DFT results

Ta2SeS2 (space group P21/m)
functional: r²SCAN
volume: 18.9 Å³/atom

Sc$_6$Pd$_5$ (space group Cmmm, #65)
functional: r²SCAN
volume: 19.1 Å³/atom

RuAl12 (space group Im-3)
functional: r²SCAN
volume: 16.0 Å³/atom

Pd$_9$InGa$_2$ (space group P4/mmm, #123)
functional: r²SCAN
volume: 15.1 Å³/atom

Sr$_5$C$_4$S (space group Cm, #8)
functional: r²SCAN
volume: 27.9 Å³/atom

WNi$_6$Al (space group P4/mmm, #123)
functional: r²SCAN
volume: 11.3 Å³/atom

Li$_2$Cu$_2$(SO$_4$)$_3$ (space group C2/c, #15)
functional: r2SCAN+U
volume: 11.5 Å³/atom

Y$_6$AlS$_5$ (space group C2/m, #12)
functional: r²SCAN
volume: 22.2 Å³/atom

Ni2In-type EuH$_2$
functional: r²SCAN
volume: 12.6 Å³/atom
expt.: EuH2 (Pnma): volume 14.20 Å³/atom (diffraction)

C$_8$H$_{14}$N$_2$O$_7$ (space group P$\bar{1}$, #2)
functional: r2SCAN+rVV10
volume: 8.3 Å³/atom

PuClF2 (space group Cmcm)
functional: r²SCAN
volume: 17.7 Å³/atom

Ca$_2$Mg$_5$Ag$_5$ (space group Pmmm, #47)
functional: r²SCAN
volume: 22.3 Å³/atom

CuSn$_2$ (space group Fm$\bar{3}$m, #225)
functional: r²SCAN
volume: 22.1 Å³/atom

Ba$_3$RhAu$_2$ (space group Pnma, #62)
functional: r²SCAN
volume: 32.4 Å³/atom

In2Te3 (space group P-3m1)
functional: r2SCAN+rVV10
volume: 31.5 Å³/atom
expt.: In2Te3 (F-43m): volume 35.18 Å³/atom (diffraction)

YSc$_2$Rh$_3$ (space group P4/mmm, #123)
functional: r²SCAN
volume: 17.6 Å³/atom

La$_3$IrSn$_3$ (space group C2/m, #12)
functional: r²SCAN
volume: 28.7 Å³/atom

Cs3Ca2Br7 (space group I4/mmm)
functional: r2SCAN+rVV10
volume: 38.5 Å³/atom

Ta$_3$W$_4$Mo (space group P4/mmm, #123)
functional: r²SCAN
volume: 16.5 Å³/atom

Rb2HgBrCl3 (space group Immm)
functional: r2SCAN+rVV10
volume: 33.5 Å³/atom

Ca$_2$ZrWO$_6$ (space group P2$_1$/c, #14)
functional: r2SCAN+U
volume: 12.5 Å³/atom

FeNiCu (space group P4/nmm, #129)
functional: r²SCAN
volume: 11.3 Å³/atom

La$_2$NCl$_2$F (space group Ibam, #72)
functional: r²SCAN
volume: 20.4 Å³/atom

ThRu$_3$Si$_2$ (space group P6/mmm, #191)
functional: r²SCAN
volume: 16.4 Å³/atom